AlGaPSb in Pmm2, +2% biaxial strain in the (010) plane, other dimensions held by DFT-LDA → ΔE vs. the undeformed cell 9.536 meV atom⁻¹, average in-plane stress (tensile positive) 3.098 GPa
Cd4HgTe5 in R3m, +0.8% biaxial strain in the (0001) plane by Stillinger-Weber (force field) → atomic volume 34.3 Å³/atom
1T-LiS2Ti in P-3m1 by DFT (PBEsol) → heat of formation -1.51 eV atom⁻¹
B4Re in Immm by MACE-MPA-0 (machine-learned potential) → softest optical mode frequency at q = 0 (negative if unstable) 187.1 cm-1
GaIn2NSb2 in P3m1 by PET-OMat-S (machine-learned potential) → heat of formation 0.18 eV atom⁻¹
TiNbO4 in I-4m2 by DFT-LDA → near-Fermi-level density of states (DOS, window half-width ≈ 0.2 eV) 0.743 states/eV per atom, spin polarization around the Fermi energy 48.16 %, maximum site-projected spin moment 0.340 μB
Hg2SeTe in P3m1 by Stillinger-Weber (force field) → compression modulus 46 GPa
Rb3PBr6 in Fm-3m, at 1 GPa by hybrid DFT (HSE06) → computed energy gap 3.30 eV
S3SeSn2 in P3m1, -1% biaxial strain in the (0001) plane by PBE+D3(BJ) → relative change in the (0001) interplanar spacing 0.876 %
PtNiGeSi in Pm by DFT (r2SCAN) → near-Fermi-level density of states (DOS, window half-width ≈ 0.2 eV) 0.240 states/eV per atom
MgO4Zn3 in P3m1, +1% biaxial strain in the (0001) plane by PET-OMAD-S (machine-learned potential) → ΔE vs. the undeformed cell 1.538 meV atom⁻¹, average in-plane stress (tensile positive) 2.043 GPa
InNaO in P4/mmm, +2% biaxial strain in the (001) plane, other dimensions held by rev-vdW-DF2 → computed energy gap 0.00 eV
Ni3Zn3GaPb in Amm2 by DFT (PBEsol) → ρ 9.707 g/cm^3, average nearest-neighbor distance ⟨dNN⟩ 2.506 Å, unit cell dimension a 4.207 Å, cell length b 5.536 Å, cell parameter along the c axis 9.537 Å, average of the 12 shortest interatomic distances from the Pb site 2.748 Å
Ba2O6TiZr in P4/mmm by DFT (PBEsol) → computed energy gap 1.83 eV; vs experiment: Ba2O6TiZr (alloy, Pm-3m): band gap = 3.3 eV (diffuse reflectance)
Ba2O3Pd in Immm, +3% biaxial strain in the (001) plane by DFT (r2SCAN) → average in-plane stress (tensile positive) 5.066 GPa
YSc2AlN4 in I-4m2 by DFT (PBEsol) → unit cell dimension a 4.544 Å, cell parameter along the c axis 8.903 Å, ρ 4.731 g/cm^3, average nearest-neighbor distance ⟨dNN⟩ 2.175 Å
IrPt in R-3m, -1.5% biaxial strain in the (10-10) plane by DFT (PBEsol) → softest optical mode frequency at q = 0 (negative if unstable) 117.0 cm-1
CoAgSi2 in Pmn21, at 3 GPa by MACE-MPA-0 (machine-learned potential) → atomic volume 13.8 Å³/atom
MoTe2, 2D slab, +4% biaxial strain in its plane by Stillinger-Weber (force field) → softest optical mode frequency at q = 0 (negative if unstable) 117.2 cm-1
CdMgO4Zn2 in P-42m by SevenNet-0 (machine-learned potential) → heat of formation -1.63 eV atom⁻¹
1T-HfSe2 in P-3m1 by PBE+D3(BJ) → unit cell dimension a 3.716 Å, cell parameter along the c axis 6.066 Å, ρ 7.702 g/cm^3, average nearest-neighbor distance ⟨dNN⟩ 2.669 Å, shortest bond length from Se to its first coordination sphere 2.669 Å, distance from Se to its farthest first-shell neighbor 2.669 Å; vs experiment: a = 3.748 Å (CdI2 type), density = 7.46 g/cm³
AuKLi2O2 in I4mm by DFT (PBE) → softest optical mode frequency at q = 0 (negative if unstable) -42.95 cm-1, average high-frequency dielectric constant 3.760
BaHf2O6Pb in P4/mmm by PBE0@PBE → computed energy gap 5.62 eV
O3PbZr in P4mm, -2% biaxial strain in the (001) plane by r2SCAN+rVV10 → computed Eg (direct) 3.192 eV